Simulation summary

With GFN1-xTB (tight binding), we obtain for Al3P2As (space group Cm) a shear modulus (VRH average) of 34.57 GPa, a VRH-averaged elastic modulus E of 88.85 GPa, a highest Γ-point phonon frequency of the simulation cell of 406.2 1/cm, a νH of 0.285, an empirical-model Hv of 5.220 GPa and a vL (polycrystal) of 6.395 km/s.
Calculations on a Co substitutional on Cu in fluorite-type Al2Cu (space group Fm-3m) (doped with 12.5% cobalt) with GGA-PBEsol yield an electronic density of states near the Fermi level (within about 0.4 eV) of 0.351 states/eV per atom.
With GLLB-SC, we obtain for ordered Cd0.25Hg0.125Zn0.625S (space group Pm) a computed band gap Eg of 2.5 eV.
Calculations on Cu2Sb-type MnAlGe (space group P4/nmm) with r²SCAN yield an electronic density of states near the Fermi level (within about 0.4 eV) of 0.355 states/eV per atom, a spin polarization near the Fermi level of 26.45 % and a maximum local spin moment of 2.410 μ_B. Measurements on MnAlGe (P4/nmm) find an ordered moment of 1.4 μB (powder, for Mn, neutron diffraction).
Calculations on In3GaPSbAs2 (space group Pm) with optB88-vdW yield a computed band gap Eg of 0.0 eV.
Calculations on a 2D slab of Ga2Se2Te (space group R-3m) (thickness 1 layer) with rev-vdW-DF2 yield an E_form of -0.3 eV per atom.
With HSE, we obtain for potassium phosphide (0001) (space group P6_3/mmc) (film 5.1 angstroms in thickness) a conduction band minimum below the vacuum level of 1.7 eV.
Calculations on the W-Pt-Ni compound WPtNi (space group Imm2) with PET-OMat-S (machine-learned potential) yield an E_form of -0.2 eV per atom.
Calculations on the (110) surface of Ru3Ni (space group Cmc21) (13.5 Å film) with LDA yield a computed band gap Eg of 0.0 eV.
Calculations on Ga3AsSb2 (100) (space group Imm2) (film 4.2 angstroms in thickness) with GGA-PBEsol yield a VBM depth below vacuum of 5.0 eV.
With r²SCAN, we obtain for HfZr5N6 (hafnium zirconium nitride) (space group P-6m2) an E_form of -2.0 eV per atom.
Calculations on Cs4NaLiSb2Cl12 (space group I4/mmm) with GGA-PBEsol yield a mean atomic volume of 30 Å³ per atom.
With PET-OMat-S (machine-learned potential), we obtain for PdSe2 (space group Pa-3) a mean atomic volume of 21 Å³ per atom. Measurements on PdSe2 (Pbca) find a volume of 21.20 Å³/atom (diffraction).
Calculations on ordered Zr0.5Ti0.5Ge0.5Si1.5 (100) (space group C2) (film 8.7 angstroms in thickness) with GGA-PBEsol yield an E_vac − EF of 4.0 eV.
With MACE-MPA-0 (machine-learned potential), we obtain for the Rh-Al compound RhAl3 (space group Pm-3m) an E_form of -0.5 eV per atom.
With revPBE, we obtain for TiGeO4 (space group Cmmm) a computed band gap Eg of 1.3 eV.
Calculations on w-boron nitride (11-20) (film 7.7 angstroms in thickness) with SCAN (remark: doubtful: it includes the strain energy of another functional's geometry) yield an E_surf of 2.4 J/m^2.
Calculations on IGZO (space group R3m) with GGA-PBE yield a computed band gap Eg of 1.5 eV. In experiments on InGaZnO4 (R-3m), the band gap is 3.5 eV (single crystal).
With GGA-PBEsol, we obtain for ordered SrCaSi0.5Ge0.5 (100) (space group Pmn2_1) (film 9.8 angstroms in thickness) a conduction band minimum below the vacuum level of 2.7 eV.
With PBE+D3(BJ), we obtain for a 2D slab of zinc thioaluminate (space group R3m) (2 ML) a cleaving energy of 0.9 J/m^2.
Calculations on hcp aluminum (0001) (space group P6_3/mmc) (film 9.4 angstroms in thickness) with PET-MAD-S 1.6 (machine-learned potential) yield an E_surf of 0.9 J/m^2. In experiments on Al (Fm-3m), the mean surface energy is 1.14 J/m² (in ultra high vacuum or helium).
Calculations on a 2D slab of Mo2WS3Te3 with GGA-PBE (remark: doubtful) yield a VBM depth below vacuum of 5.8 eV.
With r²SCAN, we obtain for the (101) surface of Ni-In compound NiIn2 (space group I4/mcm) (film 4.2 angstroms in thickness) an E_vac − EF of 4.2 eV.
With MACE-MPA-0+D3(BJ) (machine-learned potential), we obtain for tetragonal spinel lithium zinc niobate an E_form of -2.4 eV per atom.